Calculated properties

When WC-type NbN (P-6m2) (-3.6% biaxial strain in the (10-10) plane) is calculated with PW91, the near-Fermi-level density of states (DOS, window half-width ≈ 0.2 eV) is 0.125 states/eV per atom. When BaSrTi2O6 (R3m) is calculated with GW (G₀W₀@PBE), the calculated min. direct gap is 3.541 eV. In experiments on BaSrTi2O6 (alloy, Pm-3m), the smallest direct gap is 3.96 eV (film, optical transmittance). We ran GGA-PBE on ZrTi2VN4 (P2/m) (ε_biax = +2% in the (010) plane) and found that its net magnetization is 0.11 μ_B/atom. When ZnCd4S3Se2 (R3m) (ε_biax = +1.6% in the (0001) plane) is calculated with GGA-PBEsol, the calculated energy band gap is 0.57 eV. When ordered Cd0.2Hg0.8S (P3m1) is calculated with PET-OMat-S (machine-learned potential), the C44 is 14.16 GPa, the polycrystalline Poisson's ratio ν (Hill average) is 0.356, the longitudinal wave velocity of the polycrystalline aggregate is 3.291 km/s, the aggregate shear-wave velocity VS is 1.556 km/s and the ΘD (elastic) is 174.1 K. When Si2GeO6 (C222) (uniaxially strained by +0.8% along [100]) is calculated with PBE+D3, the mean atomic volume is 14.8 Å³ per atom. We ran r²SCAN on ordered Sc0.5In0.5N (R-3m) (remark: doubtful: it includes the strain energy of another functional's geometry) and found that its E_f is -1.07 eV atom⁻¹. We ran PW91 on SrZrO3 (Imma) (remark: doubtful: it includes the strain energy of another functional's geometry) and found that its ΔE relative to Pm-3m is -37.95 meV atom⁻¹. We ran PBE+D3(BJ) on MoVS4 (P-6m2) (+2% biaxial strain in the (0001) plane) and found that its calculated energy band gap is 0.00 eV. When PdPtSi (I-4m2) is calculated with GGA-PBEsol, the mean atomic volume is 15.2 Å³ per atom. We ran GGA-PBE on Al4Ru3 (Cm) and found that its near-Fermi-level density of states (DOS, window half-width ≈ 0.2 eV) is 0.561 states/eV per atom. We ran GGA-PBE on Si2CGe (R3m) (-1% biaxial strain in the (0001) plane) and found that its (0001) out-of-plane strain is 0.723 %. We ran GGA-PBEsol on InAl2AsSb2 (Cm) and found that its E_f is -0.17 eV atom⁻¹. When AgYO2 (P-6m2) (initial space group P3m1) is calculated with MACE-MPA-0 (machine-learned potential), the ΔE relative to P-6m2 is 0.00 meV atom⁻¹. We ran GGA-PBEsol on yttrium orthoniobate (P21) and found that its hole eff. mass (directional harmonic avg.) is 1.749 m₀. We ran EAM (force field) on Mo4W2TaTi (R-3m) and found that its C44 is 104.5 GPa.